crystal  symmetry  case  method  remark  calculated band gap [eV]  expt.
Pt3ZrS4Se4  P2/m  -  r²SCAN  -  0.3  -
In2GaAlS6  R3  R3 order with 25% unlike pairs  PBE+D2  -  1.0  -
Na3OI  Pm-3m  -  HSE06@PBE  -  3.5  -
Al2Zn2CdO6  R3m  -  PBE  -  0.8  -
spinel In2CdO4  -  under biaxial strain of -2% in the (110) plane  HSE06@PBE  -  2.3  -
Sn2LuCsO6  I-42m  -  HSE06@PBE  -  2.4  -
Na3In  Fm-3m  -  PBEsol  -  0.0  -
GeSiN2O  P21  -  PBE+D3  -  3.9  -
AlInSc3N5  R3m  under biaxial strain of +3.6% in the (0001) plane  PBE  -  0.9  -
HgF2  Fm-3m  -  HSE06@PBE  -  3.0  -
Mg3Sb2  P-3m1  -2.25% biaxial strain in the (0001) plane, other dimensions held  GW (G0W0 from PBEsol)  -  0.6  unstrained Mg3Sb2 (hexagonal, P-3m1): band gap = 0.82 eV
Zr2CaSrO6  P4/mmm  -  HSE06@PBE  -  5.2  -
InKP2O7  C2  -  HSE06@PBE  -  5.8  -
GeSi2C3  P63mc  -  LDA  -  1.7  -
HfSiC2  P63mc  -  PW91  -  1.1  -
zircon-type HfSiO4  -  -  HSE06@PBE  -  7.5  HfSiO4 (amorphous): band gap = 6.0 eV
SnPbS2  R-3m  cell parameters taken from PbSnSe2  PBE0  -  1.4  unstrained SnPbS2 (Pnma): optical gap = 1.05 eV
Al2Nb3Hf3C4  P3m1  under 2 GPa  r²SCAN  -  0.0  -
BiLi7O6  R3  -  HSE06@PBE  -  3.8  -
SnGeTe2  R-3m  -  HSE06@PBE  -  0.5  -
CeZrNi4  F-43m  +3% uniaxial strain along [111]  PBEsol  -  0.0  -
SnZnSeTe  P3m1  -  mBJ  -  1.0  -
Ge3Si3N8  C2  -  HSE06@PBE  -  4.5  -
CuCl  F-43m  cell parameters taken from CuBr  HSE06  -  2.2  unstrained CuCl (F-43m): band gap = 3.5 eV (direct, approximate)
Sn2Si3  Imm2  -  optB88-vdW  doubtful: so small a gap may close between the k-points  0.0  -
anatase-type SnO2  -  -  HSE06  -  2.9  SnO2 (rutile, P42/mnm): band gap = 3.7 eV (0 K)
Ga2PAs  Pm  -  GW (G0W0 from PBE)  -  1.7  Ga2PAs (alloy, F-43m): band gap = 2.0 eV (300 K)
Ti2GeO6  C222  -  PBEsol  -  3.8  -
Al2NP  Pmc21  -  PBE  -  0.6  -
alpha-PbO2-type GeO2  -  -  PBE+D3  -  1.3  GeO2 (rutile, P42/mnm): optical gap = 5.35 eV (direct-allowed transition)
domeykite (Cu3As)  -  -  LDA  -  0.0  -
GaIn3Se2S2  P3m1  under biaxial strain of -4.5% in the (0001) plane  LDA  -  1.0  -